DFT results

LuGaCl6 (C2) | rev-vdW-DF2 | V/N 26 Å3/atom
InHf<sub>2</sub>Te<sub>4</sub> (P2/m), +1% [010] uniaxial strain | HSE06 | V/N 34 Å3/atom
Bi<sub>4</sub>As<sub>3</sub>Se (Pm) | PBEsol | V/N 27 Å3/atom
Pb4SSeTe2 (P4mm) | PBEsol | V/N 30 Å3/atom
AgPdBr<sub>6</sub> (C2/m) | rev-vdW-DF2 | V/N 28 Å3/atom
GeF4 (I-43m), at 3 GPa | CHGNet 0.3.0+D3(BJ) (machine-learned potential) | V/N 14 Å3/atom; vs lab value: GeF4 (I-43m) at ambient pressure: volume 16.50 Å³/atom (diffraction)
Ta<sub>2</sub>SrBa<sub>3</sub>O<sub>9</sub> (P-3m1) | r²SCAN | V/N 16 Å3/atom; vs lab value: Ta2SrBa3O9 (P63/mmc): volume 16.34 Å³/atom (diffraction)
magnesium gallate (Pnma) | PBEsol | V/N 10 Å3/atom
Ni<sub>3</sub>Rh<sub>3</sub>Mo<sub>4</sub> (P3m1) | PBEsol | V/N 14 Å3/atom
Ir<sub>3</sub>Co (Pm-3m), under biaxial strain of +1.2% in the (001) plane | vdW-DF-C09 | V/N 13 Å3/atom
BAl3N2P2 (P3m1) | PET-MAD-S 1.6 (machine-learned potential) | V/N 14 Å3/atom
silver aluminum sulfide (R3m) | PBEsol | V/N 18 Å3/atom; vs lab value: AgAlS2 (P3m1): volume 18.14 Å³/atom (diffraction)
Ga<sub>8</sub>Te<sub>3</sub>Se (Amm2) | r²SCAN | V/N 24 Å3/atom
Mg4GaSn5 (P4/mmm), +3% uniaxial strain along [110] | PBEsol | V/N 23 Å3/atom
Pb<sub>2</sub>Ni<sub>2</sub>Sr (I4/mmm) | SevenNet-0 (machine-learned potential) (remark: doubtful: it relaxed to a cell whose proportions differ from the given one's by over 8%) | V/N 24 Å3/atom
HfSrBaS<sub>4</sub> (I4mm) | rev-vdW-DF2 | V/N 27 Å3/atom